r2SCAN+U run on monoclinic VZrO4 (space group P2/c, #13) finished: mean free path at which the normalized cumulative κ_ph reaches 0.5 at 300 K in r²SCAN+U BTE calculations = 25.5 nm, r2SCAN+U BTE 4ph share of heat-carrying phonon scattering at T = 300 K = 3.9 %
r2SCAN run on D019 AlZr3 finished: D_calc = 5.92 g/cm³, energy relative to competing phases = 9 meV per atom, atomisation energy per atom = 5.47 eV per atom, density of states at the Fermi energy = 0.60 per eV per atom; vs experiment: AlZr3 (Pm-3m): density = 5.971 g/cm³ (X-ray density)
r2SCAN run on tetragonal Sc2Y2Ge2O (space group I4/mmm, #139) finished: maximum on-site magnetic moment = 0.18 Bohr magnetons, magnetic polarization J = 0.14 T, magnitude of the spin polarisation of the Fermi-level density of states = 36 %, energy change from FM to the most stable non-FM ordering = 11 meV per magnetic atom
r2SCAN, from the Fermi surface run on hexagonal Ta3GeC2 (space group P6_3/mmc, #194) finished: average unscreened plasma frequency = 4.76 eV
r2SCAN run on Ta4FeGa (space group P3m1) finished: ΔH_f = -0.04 eV per atom
r2SCAN run on defect chalcopyrite cobalt thiogallate finished: maximum on-site magnetic moment = 2.35 Bohr magnetons, magnetic polarization J = 0.00 T, energy change from FM to the most stable non-FM ordering = -9 meV per magnetic atom
r2SCAN run on tetragonal HgAg2GeSe4 (space group I-42m, #121), (103) slab finished: surface energy = 0.30 J m-2
r2SCAN run on monoclinic RuCoSrO5 (space group P2_1/c, #14) finished: magnetic moment = 0.00 μ_B/atom
HSE06 run on L-Mg2NF finished: calculated band-gap energy = 3.48 eV
HSE06 run on tetragonal SnZn2GeP4 (space group I-4, #82) finished: calculated band-gap energy = 1.89 eV
DD-RSH-CAM with spin-orbit coupling run on rocksalt calcium telluride (space group Fm-3m, #225) finished: calculated band-gap energy = 2.43 eV; vs experiment: optical gap = 4.1 eV
r2SCAN+rVV10 run on orthorhombic bismuth tantalate (BiTaO4) (space group Pnna, #52) finished: ΔH_f = -2.48 eV per atom
r2SCAN run on tetragonal InPt2Pr2 (space group P4/mbm, #127) (remark: 4f moments left out) finished: magnetic moment = 0.00 μ_B/atom
HSE06 run on rhombohedral InCdAsS (space group R3m, #160) finished: ΔH_f = -0.54 eV per atom
r2SCANh run on monoclinic ZnAg2SiO4 (space group Pc, #7) finished: high-frequency relative permittivity = 3.72, minimum optical phonon frequency at q = 0 = 43 1/cm, ω_max(Γ) with LO–TO splitting = 972 1/cm
r2SCAN run on monoclinic Mg2Ge3O8 (space group C2/m, #12) finished: shear elastic modulus = 93 GPa, elastic modulus = 235 GPa